{"compound": "YNa2KCl6", "space_group": "R3", "method": "DFT-PBEsol", "V/N [Å3/atom]": 27.5}
{"compound": "Sc5GaN6", "space_group": "C2/m", "method": "DFT-PBEsol", "V/N [Å3/atom]": 10.9}
{"compound": "PtIr2", "space_group": "I4/mmm", "method": "PET-MAD-S 1.6 (machine-learned potential)", "V/N [Å3/atom]": 14.6}
{"compound": "SnI2O6F2", "space_group": "P2_1", "method": "rVV10", "V/N [Å3/atom]": 15.0, "experimental value": "volume = 14.82 Å³/atom (293 K, diffraction)"}